SnSi4C3Ge2 [Cm], neutral Ge-on-Si antisite (site 2 of 4), 30-atom cell / DFT-LDA / mean radial displacement of the defect's first coordination shell (positive outward) 0.041 Å / maximum host-atom displacement 0.055 Å
Mg2ZnO3 [P-3m1], (10-10) surface, 7.8 Å film / HSE06 hybrid DFT / ionization potential 5.0 eV
Sn₃Bi₂ [P-3m1, no. 164], (0001) surface plane, 21.0 Å film / DFT (PBEsol) / calculated band gap Eg 0.0 eV
Hf₂N₂Se [P-3m1, no. 164], (10-11) surface plane, 11.2 Å film / PET-OMat-S (machine-learned potential) / surface energy γ 1.7 J/m^2
CsGa3 [I-4m2] / HSE06@PBE / calculated band gap Eg 0.3 eV
MnCdPI [P3m1], (11-20) surface, 5.9 Å film / DFT (PBE) (remark: doubtful: the cells may differ in a second way, such as a distortion that only some of them made, so their differences needn't come from the stated change) / N(E) within ~0.2 eV of EF 0.418 states/eV per atom / spin polarisation in the vicinity of the Fermi level 57.55 % / maximum atom-resolved spin moment 3.176 Bohr magnetons
Cs₂SnICl₅ [I4mm, no. 107] / PET-OMat-S (machine-learned potential) / cell volume per atom 37 Å³ per atom
β-silicon nitride / DFT (PBEsol) / formation energy per atom -1.2 eV per atom [expt.: formation enthalpy -1.226 eV/atom (powder, 298.15 K, fluorine combustion calorimetry)]
corundum-type titanium(III) oxide, (0001) surface plane, 6.9 Å film / DFT (PBEsol) / N(E) within ~0.2 eV of EF 1.219 states/eV per atom
Sc₃InN₄ [C2/m, no. 12], (010) surface plane, 8.1 Å film / DFT (PBE) / average nearest-neighbor distance 2.157 Å / film thickness (nucleus to nucleus) 6.514 Å / shortest interatomic contact 2.053 Å
BaAg₂SnSe₄ [I222, no. 23], (010) surface plane, 7.7 Å film / DFT (PBE) / ionization potential 5.6 eV
Si₂CGe [P3m1, no. 156], (11-20) surface plane, 3.4 Å film / DFT-LDA / average nearest-neighbor distance 1.974 Å / film thickness (nucleus to nucleus) 2.855 Å / shortest interatomic contact 1.748 Å
WMoN₂ [Imm2, no. 44] / MACE-MPA-0 (machine-learned potential) / cell volume per atom 10 Å³ per atom
HfZrSe4 [C2/m], sheet, 1 layer / r²SCAN+rVV10 / electron affinity χ 5.1 eV
Ga₃AlAs₂Sb₂ [P3m1, no. 156], neutral Va_Sb (site 2 of 2), 32-atom cell / DFT-LDA / N(E) within ~0.4 eV of EF 0.110 states/eV per atom
Cd₃Zn₂Se₄Te [Cm, no. 8], (010) surface plane, 6.5 Å film / DFT (PBE) / electron affinity χ 4.0 eV